DFT results

Crystal & Space group & Case & Functional & Result & experiment \\
\hline
potassium silicofluoride (K2SiF6) & Fm-3m, #225 & +1% equibiaxial strain in (111) & LDA & lattice constant a 7.817 Å; density 3.064 g/cm³; mean distance to the nearest neighbour 1.932 Å; shortest distance from K to its first shell of neighbours 2.760 Å; longest distance from K to its first shell of neighbours 2.792 Å; strain normal to the (111) plane -0.853 % & unstrained K2SiF6 (Fm-3m): a = 8.046 Å (diffraction); unstrained K2SiF6 (hieratite, cubic, Fm-3m): density = 2.67 g/cm³ (specific gravity of mineral) \\
ScSnSe2I & I-4m2, #119 & - & PBE & lattice constant a 4.491 Å; lattice constant c 16.95 Å; density 4.358 g/cm³; mean distance to the nearest neighbour 2.781 Å; shortest distance from Sc to its first shell of neighbours 2.605 Å; longest distance from Sc to its first shell of neighbours 2.605 Å & - \\
Pt2NiGe2 & Amm2, #38 & ε_[100] = +0.5%, uniaxial & PBE & lattice constant a 7.539 Å; lattice constant b 3.457 Å; lattice constant c 11.94 Å; density 12.68 g/cm³; mean distance to the nearest neighbour 2.503 Å; shortest distance from Ge to its first shell of neighbours 2.457 Å & - \\
CoNiIn2 & P4/mmm, #123 & - & LDA & lattice constant a 3.041 Å; lattice constant c 6.184 Å; density 10.09 g/cm³; mean distance to the nearest neighbour 2.645 Å; shortest distance from Co to its first shell of neighbours 2.642 Å; longest distance from Co to its first shell of neighbours 2.642 Å & - \\
RuCo2NiSi8 & Cmmm, #65 & +2% equibiaxial strain in (001) & PBEsol & lattice constant a 7.764 Å; lattice constant b 11.22 Å; lattice constant c 3.708 Å; density 5.164 g/cm³; mean distance to the nearest neighbour 2.331 Å; shortest distance from Co to its first shell of neighbours 2.309 Å & - \\
3R-tungsten disulphide & - & - & PBE+D3(BJ) & lattice constant a 3.157 Å; lattice constant c 18.12 Å; density 7.894 g/cm³; mean distance to the nearest neighbour 2.407 Å; shortest distance from W to its first shell of neighbours 2.407 Å; longest distance from W to its first shell of neighbours 2.408 Å & a = 3.162, c = 18.5 Å (rhombohedral), density = 7.73 g/cm³ (3R) \\
BaZrO2Cl2 & P4mm, #99 & pressure: 16 GPa & PBEsol & lattice constant a 3.681 Å; lattice constant c 6.876 Å; density 5.909 g/cm³; mean distance to the nearest neighbour 2.384 Å; shortest distance from Zr to its first shell of neighbours 2.049 Å; longest distance from Zr to its first shell of neighbours 2.049 Å & - \\
delta-zinc dichloride & - & - & PBE+D3(BJ) & lattice constant a 6.405 Å; lattice constant b 7.554 Å; lattice constant c 6.103 Å; density 3.066 g/cm³; mean distance to the nearest neighbour 2.284 Å; shortest distance from Zn to another atom 2.284 Å & a = 6.443, b = 7.693, c = 6.125 Å (X-ray diffraction, on the paper's own axes), density = 2.98 g/cm³ (δ, calculated from lattice parameters) \\
Au2PbS3 & Cc & - & PBE & lattice constant a 7.793 Å; lattice constant b 16.08 Å; lattice constant c 6.718 Å; density 5.503 g/cm³; mean distance to the nearest neighbour 2.380 Å; β of the conventional cell 91.51 ° & - \\
cobalt monoselenide (CoSe) & P63/mmc, #194 & ε_[0001] = +1%, uniaxial & PBEsol & lattice constant a 3.544 Å; lattice constant c 5.166 Å; density 8.152 g/cm³; mean distance to the nearest neighbour 2.420 Å; shortest distance from Co to its first shell of neighbours 2.420 Å; longest distance from Co to its first shell of neighbours 2.583 Å & unstrained CoSe (NiAs type, P63/mmc): a = 3.629, c = 5.301 Å; unstrained CoSe (freboldite, P63/mmc): density = 7.56 g/cm³ (X-ray density) \\
Sc4In3N7 & C2/m, #12 & ε_[010] = -2%, uniaxial & PBE & lattice constant a 10.35 Å; lattice constant b 4.506 Å; lattice constant c 7.318 Å; density 6.120 g/cm³; mean distance to the nearest neighbour 2.233 Å; shortest distance from N to its first shell of neighbours 2.213 Å & - \\
Cs3BiSbBr9 & P3m1, #156 & - & PBE & lattice constant a 8.184 Å; lattice constant c 10.02 Å; density 4.138 g/cm³; mean distance to the nearest neighbour 3.063 Å; shortest distance from Bi to its first shell of neighbours 2.780 Å; longest distance from Bi to its first shell of neighbours 2.997 Å & - \\
NbMoN2 & P3m1, #156 & pressure: 4 GPa & PBE & lattice constant a 3.102 Å; lattice constant c 5.979 Å; density 7.228 g/cm³; mean distance to the nearest neighbour 1.960 Å; shortest distance from N to its first shell of neighbours 1.944 Å; longest distance from N to its first shell of neighbours 2.076 Å & - \\
cubic lanthanum aluminum oxide & - & - & PBEsol & lattice constant a 3.772 Å; density 6.620 g/cm³; mean distance to the nearest neighbour 2.042 Å; shortest distance from O to its first shell of neighbours 1.886 Å; longest distance from O to its first shell of neighbours 1.886 Å & a = 3.792 Å (cubic, cubic cell); LaAlO3 (perovskite, R-3c): density = 6.532 g/cm³ (from unit-cell volume) \\
TiMo & Cmmm, #65 & +1% equibiaxial strain in (001) & PBE & lattice constant a 3.210 Å; lattice constant b 4.714 Å; lattice constant c 4.256 Å; density 7.418 g/cm³; mean distance to the nearest neighbour 2.665 Å; shortest distance from Ti to its first shell of neighbours 2.665 Å & - \\
Sm2Fe3As4 & Ibam, #72 & - & PBE & lattice constant a 10.04 Å; lattice constant b 11.29 Å; lattice constant c 5.574 Å & - \\